1. AgInSe2 in #84, +1% uniaxial strain along [100], other dimensions held: r²SCAN E_strain 0.075 meV atom⁻¹, applied uniaxial stress (σ > 0 for tension) 0.106 GPa
2. NiAl in #166: r²SCAN ρ_calc 5.836 g/cm3, ⟨d_NN⟩ 2.484 angstrom, a 2.696 angstrom, c 11.62 angstrom, minimum Ni–neighbor distance d_min 2.484 angstrom; vs experiment: NiAl (Pm-3m): density = 5.9 g/cm³ (298 K)
3. Hf2TiCrN4 in #25, +1.6% biaxial strain in the (100) plane: LDA net spin moment 0.24 μ_B/atom
4. Ba2OTe in #129: SCAN0 strong-absorption onset (α = 10 μm⁻¹) 4.427 eV, reflectance R at λ = 589 nm 13.41 %, index of refraction at 589 nm 2.155, extinction coefficient at 589 nm 0.000, index of refraction at 193 nm 2.555, extinction coefficient at 193 nm 1.326
5. Cu2CrSe4 in #121, -1% uniaxial strain along [001]: r²SCAN+rVV10 average transverse strain 0.118 %
6. In3Al2As3Sb2 in Imm2: GGA-PBEsol strong-absorption onset (α = 10 μm⁻¹) 1.602 eV, reflectance R at λ = 589 nm 41.94 %, index of refraction at 589 nm 4.282, extinction coefficient at 589 nm 1.266, index of refraction at 193 nm 0.877, extinction coefficient at 193 nm 2.274
7. C9H9NO2 in #2: HSE06+D3 computed energy gap 4.08 eV
8. PbZrO3 in R-3c, +4.5% shear strain between [1-100] and [0001]: r²SCAN m_e* 0.35 m0
9. TiAu4 in #87: rMS-RPBEl (remark: doubtful: it includes the strain energy of another functional's geometry) E_form -0.37 eV per atom
10. ZrGe5As8 in #82: revTPSS (remark: doubtful: it includes the strain energy of another functional's geometry) E_form 0.02 eV per atom
11. Be2C3 in #58: GGA-PBEsol computed E_g (direct) 2.162 eV
12. CsLuCdTe3 in Cmcm: r²SCAN a 4.480 angstrom, b-axis lattice constant 17.13 angstrom, c 11.77 angstrom, ρ_calc 5.907 g/cm3, ⟨d_NN⟩ 3.033 angstrom; vs experiment: a = 4.444, b = 16.841, c = 11.672 Å (293 K, diffraction, on the paper's own axes), density = 6.106 g/cm³ (orthorhombic, X-ray density)
13. Cs2PbBr4 in #12: GGA-PBEsol cell volume per atom 38.6 Å^3/atom
14. MnAgCuAl in #216: mBEEF (remark: doubtful: it includes the strain energy of another functional's geometry) E_form -0.17 eV per atom
15. KH2PO3S in #8: LAK cell volume per atom 14.1 Å^3/atom; vs experiment: volume = 14.40 Å³/atom (293 K, diffraction)
16. ScCoF6 in #148, on the lattice of TlCoF6: LDA (remark: doubtful: the average over energy may be far from the value at the Fermi level itself, and can even change the other way) DOS near E_F (about ±0.2 eV) 0.921 states/eV per atom
17. NaHgF3 in #161: r²SCAN E_form -2.14 eV per atom
18. In3Al2BP6 in #156, at 6 GPa: MACE-MPA-0 (machine-learned potential) cell volume per atom 20.7 Å^3/atom
19. MnVB6 in #8: GGA-PBEsol E_form -0.41 eV per atom
20. PS2 in C2/m: HSE06+D3 ρ_calc 2.744 g/cm3, ⟨d_NN⟩ 2.064 angstrom, a 12.91 angstrom, b-axis lattice constant 3.498 angstrom, c 5.404 angstrom, angle β between the conventional lattice vectors a and c 109.5 deg
21. Hf2NiRh in #123: GGA-PBEsol (remark: without LO-TO splitting) maximum zone-center phonon frequency (no LO-TO splitting) 166 cm^-1
22. Li2SiSeO6 in #146, on the lattice of Li2SiTeO6: r²SCAN single-crystal elastic constant C13 -3.59 GPa, single-crystal elastic constant C33 88.85 GPa, single-crystal elastic constant C44 16.71 GPa, Poisson's ratio (Hill) 0.227
23. Ru2NiCuAl2 in P4mm, at 5 GPa: r²SCAN DOS near E_F (about ±0.4 eV) 0.797 states/eV per atom
24. Au3In3S3Te2Se in Cm: HSE (remark: doubtful: this method may have relaxed the cell to another structure than the given one) E_form -0.27 eV per atom
25. CdSbTe2Cl in C2/m: HSE12 computed energy gap 1.64 eV
26. ZnBe4SeTe4 in #44: GGA-PBEsol cell volume per atom 22.1 Å^3/atom
27. InBi in P4/nmm, +1.5% biaxial strain in the (100) plane: r²SCAN computed energy gap 0.00 eV
28. TiHf2VO8 in C222, +2% biaxial strain in the (100) plane: LDA net spin moment 0.08 μ_B/atom
29. Sr2UCoO6 in Fm-3m: GGA-PBEsol (remark: doubtful) DOS near E_F (about ±0.2 eV) 0.544 states/eV per atom, spin polarisation of the electronic states near the Fermi level -85.89 %, maximum atom-resolved spin moment 2.363 μ_B
30. C2H6Hg in #14, at 1.5 GPa: PBEsol+D3(BJ) m_e* 0.81 m0
31. ScCo2C in #180: LDA DOS near E_F (about ±0.4 eV) 0.894 states/eV per atom
32. C32H26P2O4 in P-1: rVV10 polycrystalline shear modulus in the Voigt-Reuss-Hill approximation 5.65 GPa, polycrystalline Young's modulus (Hill) 15.06 GPa, Poisson's ratio (Hill) 0.333